First-principles data

* ordered Ge0.9Si0.1 [I-4, No. 82], neutral germanium on the silicon site, supercell size: 40 atoms: r²SCAN calculated widest band gap in the vicinity of the Fermi level 0.528 eV, calculated occupied-unoccupied gap 0.528 eV
* ordered Mg0.25Cd0.75Te [P-43m, No. 215]: DD-r2SCANH calculated widest band gap in the vicinity of the Fermi level 2.362 eV, calculated occupied-unoccupied gap 2.362 eV
* Al3As2Ga3P4 [Pm, No. 6], selenium-for-arsenic substitution (next to 1 Al and 3 Ga), 1 in every 4 substituted: r²SCAN calculated widest band gap in the vicinity of the Fermi level 1.575 eV, calculated occupied-unoccupied gap 0.000 eV
* AcNaPb2S4 [I4/mmm, No. 139]: HSE calculated widest band gap in the vicinity of the Fermi level 1.431 eV, calculated occupied-unoccupied gap 1.431 eV
* ordered InP0.5As0.5 [P1, No. 1], neutral phosphorus on the arsenic site (site 2 of 2), supercell size: 32 atoms: HSE calculated widest band gap in the vicinity of the Fermi level 0.861 eV, calculated occupied-unoccupied gap 0.861 eV
* YSeF (yttrium fluoroselenide) [P-6m2, No. 187], arsenic-for-selenium substitution, 12.5% As-doped: HSE calculated widest band gap in the vicinity of the Fermi level 1.612 eV, calculated occupied-unoccupied gap 0.000 eV
* AlAs4GaIn2 [P3m1, No. 156]: HSE calculated widest band gap in the vicinity of the Fermi level 0.739 eV, calculated occupied-unoccupied gap 0.739 eV
* Ge3N4 [I41/amd], Nb substituting for Ge (4-fold site), 1 in 12: r2SCAN0 (remark: doubtful: a hybrid seldom loses a moment, so this one has probably kept a false state from its start) calculated widest band gap in the vicinity of the Fermi level 3.084 eV, calculated occupied-unoccupied gap 0.000 eV, net μ_spin per cell 0.000 Bohr magnetons, maximum atom-resolved spin moment 0.001 Bohr magnetons
* Br6CdK4 [R-3c, No. 167], neutral bromine vacancy, supercell size: 44 atoms: DSH calculated widest band gap in the vicinity of the Fermi level 3.165 eV, calculated occupied-unoccupied gap 2.597 eV, net μ_spin per cell 1 Bohr magnetons, maximum atom-resolved spin moment 0.276 Bohr magnetons
* GaP (gallium phosphide), molybdenum-for-gallium substitution, 1 in every 16 substituted: r2SCAN+D3(BJ) calculated widest band gap in the vicinity of the Fermi level 0.424 eV, calculated occupied-unoccupied gap 0.000 eV; vs experiment: undoped GaP (zinc blende, F-43m): band gap 2.26 eV (indirect)
* MgSnF6 (magnesium hexafluorostannate) [R-3, No. 148]: HLE16 calculated widest band gap in the vicinity of the Fermi level 6.320 eV, calculated occupied-unoccupied gap 6.320 eV
* vacancy-ordered double perovskite cesium tellurium bromide, neutral tellurium vacancy, supercell size: 36 atoms: BEEF-vdW calculated widest band gap in the vicinity of the Fermi level 1.212 eV, calculated occupied-unoccupied gap 1.212 eV; vs experiment: undoped Cs2TeBr6 (Fm-3m): optical gap 1.9 eV (powder, absorption edge)